First-principles data

Q: What does HSE06 hybrid DFT give for Cu2ZnSiSe4 (Pmn2_1, No. 31)?
A: The theoretical band gap is 1.69 eV.
In the lab, it shows a band gap of 2.2 eV (wurtz-stannite, indirect, E parallel to c, extrapolated to 0 K).

Q: What does HSE06 hybrid DFT give for Lu2O3 (Pnma)?
A: The theoretical band gap is 5.76 eV.
Experimentally, Lu2O3 (Ia-3) has a band gap of 5.79 eV (optical spectra).

Task: estimate the DD-RSH-CAM with spin-orbit coupling result for BeGeN2 (Pna2_1, No. 33).
Answer: theoretical band gap 5.67 eV
When BeGeN2 (Pmc21) is measured, the band gap is 4.9 eV (powder, diffuse reflectance).

Q: What does DD-RSH-CAM with spin-orbit coupling give for hexagonal Ga2S3?
A: The theoretical band gap is 3.51 eV.
In experiments on Ga2S3 (Cc), the band gap is 2.8 eV.

Q: What does r2SCANh give for Hg3CdTe4 (P-43m)?
A: The theoretical band gap is 0.34 eV.

Q: What does G0W0 with spin-orbit coupling give for Mg4Se3S (R3m, No. 160)?
A: The theoretical band gap is 4.57 eV.

Task: estimate the r2SCAN meta-GGA result for Ti3AlC4 (Pm-3m, No. 221).
Answer: theoretical band gap 0.00 eV

Q: What does r2SCAN meta-GGA give for Ba2Mg16Ga (C2/m)?
A: The theoretical band gap is 0.00 eV.

Task: estimate the HSE06 hybrid DFT result for wurtzite ZnS (P6_3mc, No. 186).
Answer: theoretical band gap 3.35 eV
When it is measured, the band gap is 3.91 eV (2H, 2 K, gap at Gamma).

Q: What does r2SCAN meta-GGA give for pyrite-type FeSe2?
A: The theoretical band gap is 0.46 eV.
When FeSe2 (Pnnm) is measured, the band gap is 0.9 eV.

Q: What does r2SCANh give for La8Ag7CuO16 (P-1, No. 2)?
A: The theoretical band gap is 3.67 eV.

Task: estimate the r2SCANh result for Ag4NiIr3(SO4)8 (P-1, No. 2).
Answer: theoretical band gap 0.40 eV

Q: What does HSE06 hybrid DFT give for Os2Ge3 (P-4c2, No. 116)?
A: The theoretical band gap is 1.37 eV.

Task: estimate the r2SCAN+U+rVV10 result for Ni3O(OH)4 (P-3m1, No. 164).
Answer: theoretical band gap 3.49 eV

Task: estimate the HSE06 hybrid DFT result for Cd4MnTe5 (I-4, No. 82).
Answer: theoretical band gap 1.92 eV
In the lab, Cd4MnTe5 (alloy, F-43m) shows a band gap of 1.72 eV (UV-visible-NIR absorption edge).

Q: What does HSE06 hybrid DFT give for Mg2GeSiN4 (Pc, No. 7)?
A: The theoretical band gap is 4.88 eV.

Q: What does HSE06 hybrid DFT give for NaYI4 (P2/c)?
A: The theoretical band gap is 3.87 eV.

Task: estimate the r2SCAN+rVV10 result for Gd2Hg (I4/mmm, No. 139).
Answer: theoretical band gap 0.00 eV

Q: What does r2SCANh give for LuAg16Ga7Al8S32 (I-4, No. 82)?
A: The theoretical band gap is 2.75 eV.

Task: estimate the HSE06 hybrid DFT result for Hg5Se (C2/m, No. 12).
Answer: theoretical band gap 0.00 eV

Task: estimate the evGW0 result for cubic double perovskite Ba2ScTaO6.
Answer: theoretical band gap 5.50 eV
In the lab, it shows a band gap of 4.66 eV (powder, diffuse reflectance).

Task: estimate the HSEsol result for Ag24FeSb7O32 (P1, No. 1).
Answer: theoretical band gap 1.25 eV

Task: estimate the G0W0 with spin-orbit coupling result for MgZn2Te3 (Cc, No. 9).
Answer: theoretical band gap 2.75 eV

Q: What does r2SCAN meta-GGA give for SrGa2Se4 (Cccm, No. 66)?
A: The theoretical band gap is 2.25 eV.